GGA-PBEsol predicts that Bi2ScAlO6 (P4/mmm) (remark: without LO-TO splitting) has a highest Γ-point phonon frequency of 785 cm-1.
r²SCAN predicts that SrGaSn (P63/mmc) (remark: without LO-TO splitting) has a highest Γ-point phonon frequency of 199 cm-1.
GGA-PBEsol predicts that rutile-type silicon dioxide ([110] axis strained uniaxially by +1.5%) (remark: without LO-TO splitting) has a highest Γ-point phonon frequency of 912 cm-1. As measured, unstrained SiO2 (rutile (stishovite), P42/mnm) has a highest zone-centre phonon of 967 cm⁻¹ (Raman scattering).
GGA-PBEsol gives lithium iron nitride (LiFeN) (P63mc, no. 186) (+1.5% strain along the [0001] axis, no transverse cell relaxation) (remark: without LO-TO splitting) a highest Γ-point phonon frequency of 746 cm-1.
MACE-MPA-0 (machine-learned potential) predicts that Ti8Si5Ge3 (Pm) (remark: without LO-TO splitting) has a highest Γ-point phonon frequency of 382 cm-1.
GGA-PBEsol predicts that SnGeO4 (Cmmm) (+4.5% uniaxial strain along [100]) (remark: without LO-TO splitting) has a highest Γ-point phonon frequency of 748 cm-1.
rigid-ion Morse (force field) gives BaCaSn2O6 (Imm2) (remark: without LO-TO splitting) a highest Γ-point phonon frequency of 843 cm-1.
PET-OMat-S (machine-learned potential) predicts that Co2Al13Sn intermetallic (Amm2, no. 38) (remark: without LO-TO splitting) has a highest Γ-point phonon frequency of 364 cm-1.
PET-OMAD-S (machine-learned potential) predicts that CuPt-type As2GaIn (-1% biaxial strain parallel to (0001)) (remark: without LO-TO splitting) has a highest Γ-point phonon frequency of 242 cm-1.
SevenNet-0 (machine-learned potential) gives lead calcium cadmium oxide (PbCaCd2O4) (P4/mmm, no. 123) (remark: without LO-TO splitting) a highest Γ-point phonon frequency of 530 cm-1.
GGA-PBE gives rubidium tungsten chloride (Rb2WCl6) (Fm-3m, no. 225) (remark: without LO-TO splitting) a highest Γ-point phonon frequency of 336 cm-1. Experiment gives it a highest zone-centre phonon of 348 cm⁻¹ (powder, Raman).
GGA-PBEsol predicts that NiAl7 intermetallic (I4/mmm, no. 139) (remark: without LO-TO splitting) has a highest Γ-point phonon frequency of 365 cm-1.
LDA predicts that Al2AsSb (P3m1, no. 156) ([1-100] axis strained uniaxially by +2%) (remark: without LO-TO splitting) has a highest Γ-point phonon frequency of 363 cm-1.
PET-MAD-S 1.6 (machine-learned potential) gives SrZn2 intermetallic (Fd-3m, no. 227) (remark: without LO-TO splitting) a highest Γ-point phonon frequency of 135 cm-1.
SevenNet-0 (machine-learned potential) gives Au2In2O3S3 (C2, no. 5) (remark: without LO-TO splitting) a highest Γ-point phonon frequency of 573 cm-1.
GGA-PBEsol gives MgCrO4 (magnesium chromate) (I41/amd, no. 141) (remark: without LO-TO splitting) a highest Γ-point phonon frequency of 964 cm-1.